strained cells' levels (r2SCAN, without spin-orbit coupling) run on TiNb3O6 (space group R-3) finished: hole deformation potential = 1.7 eV
the Bethe-Salpeter equation (on r2SCAN's bands) run on 2H-LiNbSe2 finished: E_b^BSE (lowest singlet exciton) = 0.075 eV, ΔE_ST = 25.4 meV, first bright exciton's oscillator strength in its most strongly absorbed polarisation = 2.3 per nm³, total oscillator strength per unit volume of the lowest-energy bright exciton = 1.51 per nm³, energy of the first non-dark singlet exciton relative to the lowest singlet = 0.000 meV, energy separation from S_1 to the first bright excitonic state = 0.000 meV
HSE06 run on Ca2Ge2O10TiZr (space group P-1, No. 2) finished: computed band gap E_g = 4.9 eV
strained cells' levels (r2SCAN, without spin-orbit coupling) run on Cu4GeO4 (space group P42/n) finished: hole deformation potential = 2.7 eV
r2SCANh run on AgCuGaInTe4 (space group I-4, No. 82) finished: cell volume per atom = 30 A^3/atom
r2SCAN run on SrLu2O4 (space group Cmcm), (001) surface finished: surface energy per unit area = 1.2 J/m2
r2SCAN+rVV10 run on AgInSe3Zn (space group C222_1, No. 20) finished: largest principal effective mass of holes = 0.86 m_0, VB1–VB2 splitting at the VBM = 0.10 eV, closest approach in energy of the top valence band to the next lower band around the VBM = 0.01 eV, absolute VBM offset between spin channels = 0.00 eV
r2SCAN+rVV10 run on Al4LaLu (space group F-43m, No. 216) finished: computed band gap E_g = 0.0 eV
strained cells' stresses (r2SCAN) run on Cu2MgSSe3Si (space group Cm, No. 8) finished: longitudinal elastic constant c_l (input to AMSET) = 107 GPa
Boltzmann equation in r2SCAN+U run on Mg2MoO4 (space group P4_122, No. 91) (remark: without scattering by spins) finished: ratio of maximum to minimum directional lattice thermal conductivity at room temperature from the Boltzmann transport equation with r2SCAN+U = 1.10, κ_lat along the lowest-conductivity axis (T = 300 K, BTE, r²SCAN+U) = 13.83 W/(m K), isotropically averaged lattice contribution to the thermal conductivity at room temperature (DFT+U, r2SCAN functional) = 14.8 W/(m K)
r2SCAN+rVV10 run on Bi3Sc4 (space group I-43d, No. 220) finished: formation energy per atom = -0.8 eV atom⁻¹
r2SCAN run on Ce4Ge5Si2 (space group P2/m) (remark: the magnetic order is undecided) finished: highest magnetic moment on any atom = 0.89 μ_B, magnetization = 0.00 T, magnitude of the spin polarization at the Fermi level = 0.00 %, FM stabilisation energy against the most favourable competing order = -7 meV per magnetic atom
r2SCAN run on CsO6SbTe (space group Imma, No. 74) finished: D_calc = 5.93 g cm⁻³, formation energy ΔE_cp relative to the most competing phases = -85 meV per atom, atomisation energy per atom = 4.03 eV atom⁻¹
r2SCAN run on Hf3ScZr2 (space group P-62m, No. 189) finished: bulk modulus B_0 = 96 GPa
r2SCAN run on (11-21) Lu2O6U surface (space group P321, No. 150) finished: surface energy per unit area = 1.1 J/m2
r2SCAN+rVV10 run on InAl4Sb5 (space group Imm2) finished: shear modulus G = 30 GPa, Young's modulus = 76 GPa
r2SCAN run on O8Ru3Ti (space group Immm, No. 71) (remark: the magnetic order is undecided) finished: highest magnetic moment on any atom = 1.03 μ_B, magnetization = 0.00 T, magnitude of the spin polarization at the Fermi level = 0.00 %
PBEsol run on Ba4SI3 (space group P2/c), wavelength: 1550, thickness: 10 finished: smallest principal plasma frequency ħω_p = 2.29 eV, second-highest principal plasma energy divided by the highest = 0.89, width of the transparency window above the lowest plasmon = 1.57 eV, reflectance at 1550 nm = 85 %, localized surface plasmon resonance quality factor −ε_1/ε_2 at 1550 nm = 1.65, CIELAB lightness = 50
rev-vdW-DF2 run on GeSbTe (space group C2/m, No. 12) finished: D_calc = 5.84 g cm⁻³, formation energy ΔE_cp relative to the most competing phases = 120 meV per atom, density of states at the Fermi energy = 0.29 per eV per atom
isotropic Eliashberg theory in r2SCAN run on Ti3C2N (space group Immm) finished: superconducting critical temperature T_c (isotropic Migdal–Eliashberg, r2SCAN) = 0.5 K
r2SCAN run on Ra2Ge (space group Fm-3m) finished: net magnetization = 0.0 μB per atom
r2SCAN run on Mo3V (space group Fm-3m, No. 225) finished: transport spin polarisation P_t (negative for minority spin) = 0.00 %, minimum plasma frequency over all directions = 7.44 eV, largest principal value of the plasma frequency tensor = 7.44 eV, resistivity scaling figure of merit ρ_0 × λ = 7.5 10⁻¹⁶ Ω m², ρλ figure of merit along the optimum axis = 7.5 10⁻¹⁶ Ω m², resistivity times electron mean free path along the axis where the product is largest = 7.5 10⁻¹⁶ Ω m²
r2SCAN run on (110) gamma AlTi surface finished: surface energy per unit area = 1.7 J/m2
r2SCANh run on AlGa2N3 (space group Imm2, No. 44) finished: computed band gap E_g = 3.7 eV [expt.: AlGa2N3 (alloy, P63mc): band gap 4.09 eV (film, photoluminescence peak)]
r2SCAN run on Co2NZr6 (space group P2_1/c, No. 14) finished: r2SCAN plasma frequency = 1.72 eV, 300 K resistivity of 8-nm-wide square nanowires calculated with the r²SCAN functional = 202.6 μΩ·cm, phonon contribution to the resistivity at 77 K (Ziman formula, r2SCAN meta-GGA) = 32.12 μΩ·cm, τ_Drude (300 K, r2SCAN) = 8.3 fs, phonon-limited TCR at room temperature = 0.360 % per K, ratio of the largest to the smallest principal resistivity calculated with r2SCAN = 1.37
r2SCAN run on AgZn3 (space group P-6m2) finished: cell volume per atom = 15 A^3/atom
r2SCAN run on CuRh2Zr (space group Fm-3m, No. 225) finished: shear modulus G = 48 GPa, Young's modulus = 133 GPa
r2SCAN run on HfZr5C5 (space group C2/m) finished: D_calc = 7.41 g cm⁻³, formation energy ΔE_cp relative to the most competing phases = 51 meV per atom, atomisation energy per atom = 7.56 eV atom⁻¹, density of states at the Fermi energy = 0.32 per eV per atom
HSE06 run on CdMg2O3 (space group Immm, No. 71) finished: computed band gap E_g = 3.3 eV
phonons at Γ and the response to a field (r2SCAN) run on S2Sc2Se (space group Immm, No. 71) finished: static dielectric constant ε_s (AMSET input) = 18.5, effective polar optical phonon energy ħω_po = 43 meV
r2SCAN+U+rVV10 run on LiMo2O4 (space group Imma, No. 74) finished: cell volume per atom = 12 A^3/atom
r2SCAN run on (111) CoFe2Ga surface (space group F-43m, No. 216) finished: surface energy per unit area = 2.2 J/m2